First-principles data

Q: What does optB86b-vdW give for trigonal MgGe2WO5 [P3m1] (at 0.5 GPa) (remark: doubtful)?
A: The electronic DOS in a window of about ±0.2 eV centered on the Fermi energy is 0.371 states/eV per atom.

Task: estimate the AM05 result for L10 FeNi [P4/mmm] (+1% biaxial strain in the (001) plane).
Answer: net magnetic moment μ 1.59 Bohr magnetons per atom
In the lab, unstrained FeNi (alloy, Fm-3m) shows a saturation moment per atom of 1.64 μB (magnetic induction).

Q: What does LAK give for delta-niobium mononitride (remark: doubtful)?
A: The electronic DOS in a window of about ±0.2 eV centered on the Fermi energy is 0.451 states/eV per atom.

Task: estimate the MACE-MPA-0 (machine-learned potential) result for rhombohedral WTiCSi [R3m].
Answer: min. optical phonon freq. at Γ (imag. as negative) 134.0 1/cm